Co3Cu2Ni2 (space group R3m), P = 6 GPa / r2SCAN meta-GGA / theoretical E_g 0.00 eV
BaPdS2 (space group Cmcm), ε_biax = -3% in the (001) plane / PBE0 / theoretical E_g 2.37 eV
ThBi (space group R-3m), +2% uniaxial strain along [0001], other dimensions held / DFT (PBEsol) (remark: without LO-TO splitting) / ω_max(Γ) 123 cm^-1
Li4Sc3Si4 (space group Immm), fixed Sc3Cu4Si4 cell / DFT (PBEsol) / DOS within ~0.4 eV of E_F 0.256 states/eV per atom
Ge2Mn2Yb (space group I4/mmm), ε_biax = +0.8% in the (001) plane / r2SCAN meta-GGA (remark: not the ground state) / volume per atom 18.9 A^3/atom; vs experimental value: unstrained Ge2Mn2Yb (I4/mmm): volume 17.89 Å³/atom (diffraction)
O8SbTi3Zn2 (space group R-3m), ε_biax = +1% in the (10-10) plane / DFT-LDA / DOS within ~0.4 eV of E_F 0.359 states/eV per atom
Ta5Rh (space group Cmmm), +2% uniaxial strain along [100] / DFT (PBEsol) / theoretical E_g 0.00 eV
Ga3Al3N4As2 (space group P3m1) / r2SCAN meta-GGA / volume per atom 14.1 A^3/atom